compound, symmetry, functional, bulk modulus B [GPa], experiment
AlB2-type TaB₂, "P6/mmm, no. 191", LDA, 334, "bulk modulus 336.3 GPa (AlB2-type hexagonal, powder, equation of state from high-pressure X-ray diffraction)"
AlSi₃₁, "I4̄3m, no. 217", r²SCAN, 94, -
Au₂Sc, "I4/mmm, no. 139", r²SCAN, 132, -
ScIn3, I4/mmm, r²SCAN+rVV10, 70, -
Na7Lu8PdS16, R3m, PBEsol, 45, -
In₃Zr, "I4/mmm, no. 139", r²SCAN+rVV10, 89, -
Zn₁₆S₁₅F, "I4̄3m, no. 217", r²SCAN, 73, -
zinc-blende GaAs, -, r²SCAN, 72, "bulk modulus 75.3 GPa (298 K, adiabatic)"
BiGa₂₇As₂₆, "F4̄3m, no. 216", PBEsol, 68, -
AuSc₂, "Pnma, no. 62", r²SCAN, 91, -